Calculated properties

1. C (R-3m), -1.5% biaxial strain in the (0001) plane: rev-vdW-DF2 cell volume per atom 8.6 Å^3/atom; vs experimental value: unstrained C (Fd-3m): volume 5.67 Å³/atom (293 K, diffraction)
2. Cu, at p = 1.5 GPa: DFT-PBEsol cell volume per atom 11.2 Å^3/atom; vs experimental value: Cu (Fm-3m) at ambient pressure: volume 11.79 Å³/atom (293 K, diffraction)